With HSE06+D3, we obtain for Ga2TeSe (R3m) a calculated band gap of 1.0 eV. When GaTe0.5Se0.5 (alloy, monoclinic, C2/m) is measured, the band gap is 1.8 eV (nanostructure, photoluminescence).

With HSE06 hybrid DFT, we obtain for NbY₃O₇ (C222₁, #20) a calculated band gap of 4.5 eV.

With r2SCAN meta-GGA, we obtain for Y₄SbTe₄ (I4/m, #87) a calculated band gap of 0.0 eV.

With r2SCAN meta-GGA, we obtain for Al₁₃Ga₈Mg₂Sr₈Li₈SiN₃₁ (P1, #1) a calculated band gap of 2.7 eV.

With HSE06 hybrid DFT, we obtain for Zr2TeI2 (P63/mmc) a calculated band gap of 0.0 eV.

Calculations on RbGaH3 (P-1) with DD-r2SCANH with spin-orbit coupling yield a calculated band gap of 5.6 eV.

Calculations on Rb2SnO2 (P212121) with HSE06 hybrid DFT yield a calculated band gap of 3.0 eV.

Calculations on spinel Mg₂GeO₄ with HSE06 hybrid DFT yield a calculated band gap of 5.2 eV. In the lab, Mg2GeO4 (spinel, Fd-3m) shows an optical gap of 5.1 eV (film, spectroscopic ellipsometry).

With HSE06 hybrid DFT, we obtain for ZnO (F-43m) a calculated band gap of 2.4 eV. In the lab, it shows a band gap of 3.27 eV (zinc blende).

With HSE06 hybrid DFT, we obtain for Be₅CN₂ (I4̄m2, #119) a calculated band gap of 3.0 eV.

Calculations on TiNbCoNiSi2 (Pmc21) with r2SCAN meta-GGA yield a calculated band gap of 0.0 eV.

With r2SCANh, we obtain for MgAgAs-type PdDySb (remark: 4f levels left out) a calculated band gap of 0.6 eV.